First-principles data

| Formula | Space group | System | Method | Calculated band gap [eV] | measured |
|---|---|---|---|---|---|
| tetradymite-type Bi2SeTe2 | - | +1.8% shear, axes [11-20] and [1-100] | GW (G0W0 from r2SCAN) | 0.65 | unstrained Bi2SeTe2 (kawazulite, rhombohedral tetradymite-type, R-3m): band gap 0.3 eV (single crystal, 295 K, infrared reflectance with Kramers-Kronig analysis) |
| rhombohedral BaO3Ti | R3m | +2.4% (0001) biaxial strain, out-of-plane dimension fixed | r2SCANh | 3.89 | unstrained BaO3Ti (tetragonal, P4mm): band gap 3.3 eV |